DFT results

crystal	symmetry	system	method	result	measured
K5AlO4	Pca21	-	DFT (r2SCAN)	bulk modulus 37 GPa	-
ZnGaSnAs3	P2221	-	r2SCAN+rVV10	lattice thermal conductivity in its best direction at 300 K by the Boltzmann equation in r2SCAN 17.95 W/(m K)	-
Ba2LaAu2Zn	P4/mmm	-	DFT (r2SCAN)	volume 31 Å³ per atom	-
ZnSi2PN5	P21	-	DFT (r2SCAN)	volume 11 Å³ per atom	-
VF2	Pmmn	-	r2SCAN+U+rVV10	volume 12 Å³ per atom	VF2 (P42/mnm): volume 12.44 Å³/atom (diffraction)
langbeinite K2Ni2(SO4)3	-	-	r2SCAN+U	formation energy -1.8 eV per atom	-
Lu3B3N	P-3m1	(0001) surface	DFT (r2SCAN)	work function 4.2 eV	-
Cu3TaSe4	P-43m	temperature: 300	Boltzmann equation in PET-MAD, on a structure that the potential relaxed and DFT didn't	mean lattice thermal conductivity at 300 K by the Boltzmann equation in a learned potential 5.89 W/(m K); lattice thermal conductivity in its best direction at 300 K by the Boltzmann equation in a learned potential 5.89 W/(m K); lattice thermal conductivity in its worst direction at 300 K by the Boltzmann equation in a learned potential 5.89 W/(m K); ratio of the best direction's lattice thermal conductivity to the worst's at 300 K by the Boltzmann equation in a learned potential 1.00; mean lattice thermal conductivity with one isotope of each element at 300 K by the Boltzmann equation in a learned potential 5.94 W/(m K); mean width of the phonons, as a share of their frequency, at 300 K by the Boltzmann equation in a learned potential 2.60 %	-
ScZrP2	P4/mmm	-	DFT (r2SCAN)	volume 19 Å³ per atom	-
Mg9Ni8O18	P321	-	r2SCAN+U	bulk modulus 176 GPa	-
Mg4Ga2SiB2	P-6m2	-	DFT (r2SCAN)	bulk modulus 76 GPa	-
cubic perovskite KMgH3	-	-	hybrid DFT (HSE06)	calculated least direct gap 5.92 eV	-
DyCoGa5	P4/mmm	-	DFT (r2SCAN)	phonon-limited resistivity at 300 K 14 μΩ cm	-
Cs2RbInBiAs	Ima2	-	r2SCAN+rVV10	shear modulus 7 GPa; Young's modulus 17 GPa	-
BaSrZr2SeS5	Pmc21	-	hybrid DFT (HSE06)	calculated band gap 1.8 eV	-
PbNb2O6	Amm2	-	r2SCAN+rVV10 with the gap of HSE06, with independent particles	film's extinction coefficient k at 248 nm 0.89; film's refractive index n at 248 nm 3.46	-